Computed values

With DFT-r2SCAN, we obtain for Pd$_9$CuSn$_2$ (space group P4/mmm) a density of states within about 0.4 eV of the Fermi level of 0.749 states/eV per atom.

Calculations on UIr$_6$Ge$_6$ (space group P6/mmm) with HSE12 (remark: not the ground state) yield a density of states within about 0.4 eV of the Fermi level of 0.201 states/eV per atom, a spin polarisation near the Fermi level of -4.97 % and a largest spin moment on one atom of 1.864 μB.

With BEEF-vdW, we obtain for U$_2$Co$_3$Si (space group P6$_3$/mmc) ((0001)-plane biaxial strain: +2.4%) a density of states within about 0.4 eV of the Fermi level of 1.469 states/eV per atom, a spin polarisation near the Fermi level of 25.86 % and a largest spin moment on one atom of 1.065 μB.

With DFT-PBEsol, we obtain for Fe$_2$Co$_2$Pd$_4$As$_3$P (space group Fmm2) (under +1.2% shear between [010] and [001]) a density of states within about 0.4 eV of the Fermi level of 0.845 states/eV per atom, an energy relative to the unstrained cell of 0.171 meV/atom and a shear stress of 0.357 GPa.

Calculations on Cd$_3$Dy (space group I4/mmm) (-2.4% [110] uniaxial strain) with DFT-PBEsol yield a density of states within about 0.4 eV of the Fermi level of 1.402 states/eV per atom, an energy relative to the unstrained cell of -15.19 meV/atom and a uniaxial stress, positive in tension of -0.890 GPa.

With DFT-r2SCAN, we obtain for Pd$_3$Ag$_6$Sn$_2$Bi (space group P3m1) a density of states within about 0.4 eV of the Fermi level of 0.298 states/eV per atom.

With MS-B86bl, we obtain for InB5N4P2 (space group P-6m2) a density of states within about 0.4 eV of the Fermi level of 0.134 states/eV per atom.

Calculations on D8m W$_5$Si$_3$ (pressurized to 6 GPa) with optB86b-vdW yield a density of states within about 0.4 eV of the Fermi level of 0.558 states/eV per atom.

Calculations on BaMg$_6$Ag$_4$ (space group P-6m2) (under +4.5% shear between [11-20] and [0001]) with mBEEF yield a density of states within about 0.4 eV of the Fermi level of 0.515 states/eV per atom.

With HISS, we obtain for Sc3Ag3VSe8 (space group R-3m) a density of states within about 0.4 eV of the Fermi level of 0.326 states/eV per atom, a spin polarisation near the Fermi level of 11.77 % and a largest spin moment on one atom of 1.973 μB.

Calculations on Cu$_9$In$_2$Ge (space group P4/mmm) (+2% biaxial (110) strain at constant perpendicular cell length) with HISS+SOC yield a density of states within about 0.4 eV of the Fermi level of 0.252 states/eV per atom, an energy relative to the unstrained cell of 8.765 meV/atom and a mean in-plane stress, positive in tension of 4.823 GPa.

With DFT-r2SCAN, we obtain for Pt4Cu3AgPb8 (space group P-3m1) a density of states within about 0.4 eV of the Fermi level of 0.464 states/eV per atom.

With SOGGA, we obtain for ScCo2Sn (space group Fm-3m) a density of states within about 0.4 eV of the Fermi level of 0.541 states/eV per atom, a spin polarisation near the Fermi level of 31.28 %, a largest spin moment on one atom of 0.635 μB, a magnetocrystalline anisotropy (positive for an easy axis) of 0.000 meV/atom, a magnetocrystalline anisotropy per volume (positive for an easy axis) of 0.000 MJ/m³ and an orbital moment of the most magnetic element of 0.027 μB. In experiments on it, the ordered moment is 0.55 μB (for Co, magnetization at 5 K).

With DFT-PBEsol, we obtain for Lu6O3N2 (space group C2/m) a density of states within about 0.4 eV of the Fermi level of 0.319 states/eV per atom, a shear modulus (Hill average) of 96.10 GPa, a Young's modulus (Hill average) of 238.6 GPa, a Poisson's ratio (Hill average) of 0.241, a longitudinal speed of sound in a polycrystal of 4.812 km/s and a transverse speed of sound in a polycrystal of 2.810 km/s.

With DFT-HSE06, we obtain for TaWNb$_2$Si$_4$Sb$_4$ (space group I4mm) a density of states within about 0.4 eV of the Fermi level of 0.210 states/eV per atom.

With DFT-r2SCAN, we obtain for Sc$_3$As$_2$Se (space group P6$_3$/mmc) (+3% [0001] uniaxial strain) a density of states within about 0.4 eV of the Fermi level of 0.338 states/eV per atom, an energy relative to the unstrained cell of 7.556 meV/atom and a uniaxial stress, positive in tension of 3.923 GPa.

With DFT-PBEsol, we obtain for Sr$_4$TiRuO$_8$ (space group Cmmm) a density of states within about 0.4 eV of the Fermi level of 0.268 states/eV per atom, a spin polarisation near the Fermi level of -84.87 % and a largest spin moment on one atom of 1.331 μB.

Calculations on Co$_2$Ni$_3$Pt$_3$Al$_4$ (space group Pm) (pressurized to 15 GPa) with v2-sregTM yield a density of states within about 0.4 eV of the Fermi level of 0.671 states/eV per atom, a spin polarisation near the Fermi level of -26.18 % and a largest spin moment on one atom of 1.302 μB.

With r2SCAN+D3(BJ), we obtain for AgSb$_2$Br$_{12}$ (space group P-1) ((001)-plane biaxial strain: +1.2%) a density of states within about 0.4 eV of the Fermi level of 0.398 states/eV per atom, an energy relative to the unstrained cell of 0.632 meV/atom and a mean in-plane stress, positive in tension of 0.288 GPa.

Calculations on Ag$_3$AsO$_4$ (space group P-43n) with DFT-r2SCAN yield a density of states within about 0.4 eV of the Fermi level of 0.249 states/eV per atom.

Calculations on mu-Ta$_7$Fe$_6$ with WC yield a density of states within about 0.4 eV of the Fermi level of 0.999 states/eV per atom, a spin polarisation near the Fermi level of -8.03 % and a largest spin moment on one atom of 1.545 μB.

Calculations on RhCo$_3$Ni$_2$Ga$_6$ (space group I4/mmm) ((110)-plane biaxial strain: +3%) with DFT-PBEsol (remark: doubtful: the cells may be in different spin or electronic states, so their differences needn't come from the stated change) yield a density of states within about 0.4 eV of the Fermi level of 0.603 states/eV per atom.

With DFT-r2SCAN, we obtain for Ti$_2$SiWC$_4$ (space group P3m1) a density of states within about 0.4 eV of the Fermi level of 0.311 states/eV per atom.

Calculations on La6GdSe8 (space group Fm-3m) (-3.6% biaxial strain in the (001) plane, other dimensions held) with DFT-r2SCAN yield a density of states within about 0.4 eV of the Fermi level of 0.496 states/eV per atom, a spin polarisation near the Fermi level of -0.82 %, a largest spin moment on one atom of 7.113 μB, an energy relative to the unstrained cell of 45.42 meV/atom and a mean in-plane stress, positive in tension of -7.560 GPa.